formula  space group  case  functional  remark  result  experimental value
KBa₃Hf₂Nb₂O₁₂  P4/mmm  -  G₀W₀@r²SCAN  -  G0W0 band narrowing at the Fermi level (r2SCAN starting point) 3 %; occupied band width W_occ (G0W0 starting from r²SCAN) 0.80 eV; quasiparticle residue ZF at the Fermi surface in G₀W₀ starting from r2SCAN 0.59  -
Ag₂CdGeS₄  I-42m  temperature: 900, bands: hse06, carriers: holes, doping: 19  phonons at Γ and the response to a field (r²SCAN)  -  static dielectric constant εs (AMSET input) 9.6; effective POP energy 30 meV  -
MgSc5O8  F-43m  -  r²SCAN  -  theoretical density 3.68 g/cm3; energy relative to competing phases 92 meV atom⁻¹; E_coh 6.75 eV atom⁻¹; N(EF) 0.20 per eV per atom  -
Fe2CoIr  Fm-3m  -  r²SCAN  -  magnetic moment 2.31 μB per atom  -
In  P63/mmc  -  r²SCAN  -  shear modulus G 6 GPa; modulus of elasticity 16 GPa  In (A6, I4/mmm): shear modulus = 3.68 GPa; In (tetragonal, I4/mmm): Young's modulus = 10.7 GPa
V6SiAs  F4132  -  r²SCAN  -  Allen-Dynes logarithmic average frequency ωln calculated with the r2SCAN functional 25.5 meV; intrinsic London penetration depth calculated with r²SCAN 88 nm; r2SCAN superconducting coherence length in the clean limit 9 nm; superconducting gap variation over the Fermi surface (r2SCAN) 26 %; r2SCAN-calculated λ × mean-squared phonon energy 722 meV²; thermodynamic critical magnetic field at 0 K 325 mT  -
Dy2RhCu  Fm-3m  (111) surface  r²SCAN  -  specific surface energy 1.26 J m⁻²  -
CdZnSbAs  P2₁2₁2₁  temperature: 600, bands: hse06, carriers: holes, doping: 19  r²SCAN's bands fitted to HSE06's (with spin-orbit coupling)  -  input bandgap (HSE06+SOC) 0.49 eV  -
Cd₂SbAs  P2₁2₁2₁  (111) face  r²SCAN+rVV10  -  specific surface energy 0.60 J m⁻²  -
CsSbCl₃  Pm-3m  -  r²SCAN+rVV10  -  formation enthalpy -1.37 eV atom⁻¹  -
Pb₇Sb₂F₂₀  P-1  -  HSE  -  computed smallest direct gap 5.66 eV; computed E_gap with SO coupling 5.23 eV  -
Al2O3  C2/m  -  HSE  -  computed electronic band gap 6.47 eV  band gap = 7.4 eV (θ)
Hf₁₅SiO₃₂  I-4  no spin  r²SCAN  -  theoretical density 10.00 g/cm3; E_coh 7.68 eV atom⁻¹  -
MgSiAs₂  C222  -  HSE  -  computed smallest direct gap 1.58 eV  MgSiAs2 (I-42d): optical gap = 1.83 eV (at an unstated temperature)
Li₃Sr₂InO₄  R3m  gap: G0W0  the Bethe-Salpeter equation (on r²SCAN's bands, from G0W0's gap)  -  computed E_opt (lowest bright exciton, QP gap from G0W0) 2.37 eV  -
Zn₂TiGeN₄  I-4  -  HSE  -  formation enthalpy -0.58 eV atom⁻¹  -
CaYHf₂N₄  R-3m  -  r²SCAN, from the optical spectrum  -  conduction-electron plasma energy 4.23 eV  -
LaCd₉Zn₂  I4₁/amd  -  r²SCAN  -  magnetic moment 0.00 μB per atom  -
PbZrTiSnO₆  R3m  -  r²SCAN  -  high-frequency dielectric constant ε∞ (r2SCAN) 5.99  -
YMg₉  Cmmm  -  r²SCAN  -  shear modulus G 21 GPa; modulus of elasticity 54 GPa  -
CsZn₇Tl₃Ga₃Sb₁₃  R3c  temperature: 300  Boltzmann equation in PET-MAD, on a structure that the potential relaxed and DFT didn't  -  Tr(κL)/3 at 300 K (BTE, ML interatomic potential) 0.31 W/(m·K); κph at 300 K along the most thermally conductive direction, from the BTE using a machine learning potential (MLP) 0.31 W/(m·K); lowest principal lattice thermal conductivity (LTC) at 300 K from a phonon BTE calculation with a machine learning potential (MLP) 0.30 W/(m·K); ratio of κL along the most conductive direction to that along the least conductive at 300 K (Boltzmann transport, ML interatomic potential) 1.04; directionally averaged lattice thermal conductivity κL of the isotopically pure crystal at 300 K from the phonon BTE with an ML potential 0.31 W/(m·K); average phonon broadening relative to mode frequency at 300 K from the BTE with a machine-learning force field 4.40 %  -
TaNb₂Sn  Ama2  -  r²SCAN  -  electron-phonon resistivity at 300 K 165.3 μΩ cm  -
PbBi₄Sb₄Se  I4  -  r²SCAN+rVV10  -  formation enthalpy -0.09 eV atom⁻¹  -
TbReCo  Cmcm  (111) surface  r²SCAN  -  specific surface energy 1.97 J m⁻²  -
Mg2CdTe3  P42/mmc  -  r²SCAN with the gap of HSE06, with independent particles  -  Im(ñ) of the film at 248 nm 1.35; film RI at 248 nm 2.70  -
Sr₂AlTa₃O₁₁  R-3c  -  r²SCAN  -  K0 195 GPa  -
Mg2Zn5Al2(Br2Cl)2(OH)14F4  P-1  -  r²SCAN+rVV10  -  theoretical density 3.23 g/cm3; energy relative to competing phases 31 meV atom⁻¹; E_coh 3.92 eV atom⁻¹  -
AlTe  P6₃/mmc  -  HSE  -  computed electronic band gap 1.48 eV  -
Ca₆Mg₂O  Fm-3m  -  r²SCAN  -  phonon-limited resistivity at 300 K along the most conductive direction (r2SCAN, with any spin-orbit correction) 34.81 μΩ cm  -
LiBC  P63/mmc  -  r²SCAN  without LO-TO splitting  highest optical phonon frequency at Γ 1183 cm^-1  highest zone-centre phonon = 1174 cm⁻¹ (hexagonal layered, powder, 300 K, infrared reflectivity with oscillator fit)
LaLu2Si6N11  P4bm  -  r²SCAN  -  average volume per atom 12.2 Å³/atom  -
ZnSiSbAs  Cc  (100) surface  r²SCAN  may be polar  specific surface energy 0.77 J m⁻²  -